First-principles data

* Fe8 Th1 Y3 [R3m, #160]: r2SCAN cell volume per atom 16.7 Å^3/atom
* orthorhombic lanthanum yttriate [Pnma, #62]: r²SCAN+U cell volume per atom 15.3 Å^3/atom
* Cu4 Mg1 Sn1 [F4̄3m, #216]: r2SCAN cell volume per atom 14.2 Å^3/atom
* C₆H₃O₄N₂Cl [P2₁/c, #14]: r²SCAN+rVV10 cell volume per atom 11.8 Å^3/atom; vs experiment: volume = 12.34 Å³/atom (150 K, diffraction)
* Ba2GeSe [Cmcm]: r²SCAN+rVV10 cell volume per atom 34.9 Å^3/atom
* TlSrF5 [C2/c]: r2SCAN cell volume per atom 13.4 Å^3/atom
* O6 Sc3 Ti1 [Ia3̄, #206]: r2SCAN cell volume per atom 11.6 Å^3/atom
* Cu1 Fe3 Pd4 [P4/mmm, #123]: r2SCAN cell volume per atom 13.6 Å^3/atom
* O6 Sn1 V2 [C2/m, #12]: r²SCAN+U cell volume per atom 10.5 Å^3/atom
* calcium thioaluminate (CaAl₂S₄) [Fddd, #70]: r2SCAN cell volume per atom 21.9 Å^3/atom
* Al1 Cu1 Ge1 Te4 [I4̄, #82]: r²SCAN+rVV10 cell volume per atom 29.1 Å^3/atom
* Rh1 Sn1 Te1 [P2₁/c, #14]: r2SCAN cell volume per atom 22.6 Å^3/atom
* beta-mercury(II) sulfide [F4̄3m, #216]: r²SCAN+rVV10 cell volume per atom 25.6 Å^3/atom; vs experiment: volume = 25.05 Å³/atom (diffraction)
* Gd(C₆H₄O₃N)(SO₄)·2H₂O [P1̄, #2]: r²SCAN+rVV10 cell volume per atom 10.6 Å^3/atom; vs experiment: volume = 11.00 Å³/atom (293 K, diffraction)
* Cs3AuGe4 [Pmmn]: r2SCAN cell volume per atom 36.8 Å^3/atom; vs experiment: volume = 35.69 Å³/atom (diffraction)
* Ca1 Pb7 [Fm3̄m, #225]: r2SCAN cell volume per atom 30.6 Å^3/atom
* ZrIrZn [Cmcm]: r2SCAN cell volume per atom 17.1 Å^3/atom
* KTm2Cu3Se5 [Cmcm]: r²SCAN+rVV10 cell volume per atom 21.6 Å^3/atom
* Li2FeTiO4 [Cm]: r2SCAN cell volume per atom 8.9 Å^3/atom
* N1 Nb2 O5 Y1 [Pnma, #62]: r2SCAN cell volume per atom 12.2 Å^3/atom
* pseudobrookite-type magnesium dititanate: HSE06 cell volume per atom 11.3 Å^3/atom; vs experiment: volume = 11.37 Å³/atom (diffraction)
* cadmium pyrovanadate (Cd₂V₂O₇) [C2/m, #12]: r2SCAN cell volume per atom 14.1 Å^3/atom; vs experiment: Cd2V2O7 (P-1): volume = 12.79 Å³/atom (296 K, diffraction)
* cobalt titanium trioxide (CoTiO₃) [R3c, #161]: r²SCAN+U cell volume per atom 10.3 Å^3/atom; vs experiment: CoTiO3 (R-3): volume = 10.31 Å³/atom (diffraction)
* orthorhombic perovskite terbium orthoferrite: r2SCAN cell volume per atom 11.3 Å^3/atom; vs experiment: volume = 11.39 Å³/atom (diffraction)
* In1 Sn4 Te5 [R3̄m, #166]: r2SCAN cell volume per atom 31.8 Å^3/atom
* TiMoN2 [Pmmn]: r2SCAN cell volume per atom 9.7 Å^3/atom
* F5 Li1 Pb1 [C2/c, #15]: r2SCAN cell volume per atom 15.2 Å^3/atom
* Cu2 P2 Zr1 [P3̄m1, #164]: PBEsol cell volume per atom 15.0 Å^3/atom
* In3Se [R-3m]: r²SCAN+rVV10 cell volume per atom 26.1 Å^3/atom
* Th2C [R-3m]: r2SCAN cell volume per atom 24.9 Å^3/atom
* orthorhombic strontium digermanide: r2SCAN cell volume per atom 27.0 Å^3/atom; vs experiment: SrGe2 (P-3m1): volume = 25.11 Å³/atom (diffraction)
* NaCuO [I4/mmm]: r2SCAN cell volume per atom 14.9 Å^3/atom; vs experiment: volume = 15.27 Å³/atom (diffraction)